Simulation summary

[WC] orthorhombic Cu1 Li1 Pt2 (Pmmm): heat of formation = -0.27 eV/atom
[MACE-MPA-0 (machine-learned potential)] cubic Ir1 Mo3 (Pm-3n), at 7.5 GPa: lowest zone-center optical phonon frequency (negative if imaginary) = 27.56 1/cm
[PBEsol] tetragonal As2 K1 Mg2 Rb1 (P4mm): bulk elastic modulus = 27 GPa
[HSE06] orthorhombic Cs4 Pb1 Sb4 Sn1 (I222): computed energy gap = 0.93 eV
[HSE06] rhombohedral Se1 Zn1 (R3m), +2% biaxial strain in the (0001) plane: mean atomic volume = 23.8 Å³ per atom; vs measured: unstrained Se1 Zn1 (F-43m): volume 22.76 Å³/atom (diffraction)
[GW (G0W0 from HSE06)] luzonite-type InGa3As4: computed minimum direct band gap = 1.167 eV; vs measured: In0.25Ga0.75As (alloy, F-43m): band gap 1.18 eV (film, strained on GaAs, optical measurement)
[HSE06] monoclinic C1 Ge3 Si2 Sn1 Zr1 (Cm) (remark: without LO-TO splitting): highest phonon wavenumber at q = 0 (without LO–TO splitting) = 719 1/cm
[LDA] tetragonal Ge1 S2 (I-42d), at 2 GPa (remark: doubtful: it relaxed to a cell whose proportions differ from the given one's by over 8%): mean atomic volume = 20.4 Å³ per atom; vs measured: Ge1 S2 (I-42d) at ambient pressure: volume 22.88 Å³/atom (diffraction)